First-principles data

ordered ZnSn0.5Ge0.5N2 [Pc], neutral Zn-site vacancy (site 2 of 2), supercell size: 32 atoms | DFT-r2SCAN | net spin magnetic moment per cell 2 μ_B | maximum local spin moment 0.354 μ_B
Co2NiSi6 [C2/m], neutral Ni-site vacancy, supercell size: 36 atoms | r²SCAN+rVV10 | D(E) averaged from about 0.4 eV below to about 0.4 eV above EF 0.253 states/eV per atom
NbWS2Se2 [Pm], two-dimensional crystal, 2L | DFT-PBEsol | D(E) averaged from about 0.2 eV below to about 0.2 eV above EF 0.408 states/eV per atom
mohite (Cu2SnS3), (010) surface, slab thickness = 17.2 Å | DFT-PBEsol | ionization energy 4.97 eV [expt.: Cu2SnS3 (Cc): ionisation energy = 5.18 eV (powder, photoemission yield spectroscopy)]
Al2GeSiO7 [Cm], F on the O site (site 5 of 5), 14.3% F doping | DFT-r2SCAN | avg. dopant–NN distance 1.601 Å | relative variation of the volume per atom 29.08 %
Ni3Al4 [C2/m] | DFT-PBEsol | lowest zone-centre optic mode frequency (negative when imaginary) 148.2 cm^-1
Ni6AsP2 [P-6] | PW91 | formation energy from the elements -0.42 eV per atom
PtCuAl4 [I422], neutral Al-on-Pt antisite, 24-atom cell | DFT-PBEsol | D(E) averaged from about 0.4 eV below to about 0.4 eV above EF 0.357 states/eV per atom
Ca4In4SbAs3 [R3m], P substituting for Sb, 1 in 4 | DFT-HSE06 | calculated gap between the highest occupied and lowest unoccupied levels 0.068 eV
(010)-oriented LiLa2RuO6 surface [P2_1/c], slab thickness = 11.6 Å | r²SCAN+D3(BJ)-ATM (remark: not the ground state) | net spin moment 0.30 Bohr magnetons per atom
ordered NiGe0.5Si0.5 [Pmc2_1] | DFT-PBE | D(E) averaged from about 0.4 eV below to about 0.4 eV above EF 0.311 states/eV per atom
VOF [Pmmn], two-dimensional crystal, 2L | SevenNet-l3i5+D3(BJ) (machine-learned potential) | energy of cleavage 0.61 J m⁻²
hexagonal tungsten bronze-type AlF3, neutral Al-site vacancy (site 2 of 2), supercell size: 24 atoms | DFT-PBE | net spin magnetic moment per cell 3 μ_B | maximum local spin moment 0.448 μ_B
(001)-oriented FeSi-type RhSn surface, slab thickness = 7.6 Å | PW91 (remark: doubtful: it includes the strain energy of another functional's geometry) | surface energy per unit area 0.81 J m⁻²
BaS2 [C2/c], neutral Ba-site vacancy, sulfur-rich, 24 atoms/cell | AM05 (remark: doubtful: it includes the strain energy of another functional's geometry) | ΔEf 2.07 eV
(010)-oriented wurtzite-derived MgGeN2 surface, slab thickness = 10.0 Å | PBE+D3 | ionization energy 5.30 eV
TiO2(B) [C2/m], (110) surface, 7.1 Å film | DFT-PBE | E_vac − E_CBM 4.38 eV [expt.: TiO2 (phase not stated): electron affinity = 4.8 eV (single crystal, (110) face, derived from measured work function minus bulk Fermi level depth, UPS and conductivity)]
ilmenite NiTiO3 | DFT-PBE | cell parameter a 5.063 Å | c lattice constant 13.82 Å | D_calc 5.020 g/cm^3 | average nearest-neighbor distance ⟨dNN⟩ 1.915 Å | minimum nearest-neighbour distance 1.881 Å [expt.: a = 5.03, c = 13.784 Å (295 K, powder X-ray diffraction), density = 5 g/cm³ (hexagonal, 298 K)]
BiSbSTe2 [R3m] | PBE+D3(BJ) | cell parameter a 4.211 Å | c lattice constant 28.84 Å
ScF3 [Pm-3m] | DFT-HSE06 | calculated band gap 8.84 eV
ordered Hf0.5Zr0.5O2 [Cmmm], Cu on the Zr site, site fraction 1/4 | DFT-PBEsol (remark: doubtful) | net spin magnetic moment per cell 0.386 μ_B | maximum local spin moment 0.141 μ_B
InAlPAs [R3m], (11-20) surface, 4.1 Å film | DFT-HSE06 | E_vac − E_CBM 3.36 eV
(100)-oriented CuSnO2 surface [I4mm], slab thickness = 7.7 Å | DFT-PBE | D(E) averaged from about 0.2 eV below to about 0.2 eV above EF 0.482 states/eV per atom | spin polarisation near the Fermi level -40.41 % | maximum local spin moment 0.350 μ_B
(111)-oriented Al surface, slab thickness = 14.0 Å | DFT-PBE | surface energy per unit area 0.82 J m⁻² [expt.: Al (Fm-3m): mean surface energy = 1.1 J/m² (300 K, approximate)]